Calculated properties

γ-titanium aluminide (space group P4/mmm) by LDA → volume 15 Å³ per atom
Pt4SSe7 (space group P3m1) by BEEF-vdW (remark: doubtful: it relaxed to a cell whose proportions differ from the given one's by over 8%) → volume 24 Å³ per atom
ordered Ge$_{0.2}$Si$_{0.8}$ (space group I$\bar{4}$m2), under 1.5 GPa by BLYP → volume 22 Å³ per atom
TaRu$_3$Al$_2$ (space group P4/mmm) by HISS → volume 14 Å³ per atom
Ga$_5$AlP$_4$As$_2$ (space group P3m1), under uniaxial strain of -1% in the [11$\bar{2}$0] direction by GGA-PBEsol → volume 21 Å³ per atom
NiAs-type palladium monotelluride, -1.2% biaxial strain parallel to (10$\bar{1}$0) by PET-MAD-S 1.6 (machine-learned potential) → volume 22 Å³ per atom; vs measured: unstrained PdTe (P63/mmc): volume = 21.17 Å³/atom (diffraction)
AlHf$_4$N$_4$ (space group I4/m) by HISS → volume 12 Å³ per atom
Mg2PbS3 (space group P-3m1) by PET-OMat-S (machine-learned potential) → volume 21 Å³ per atom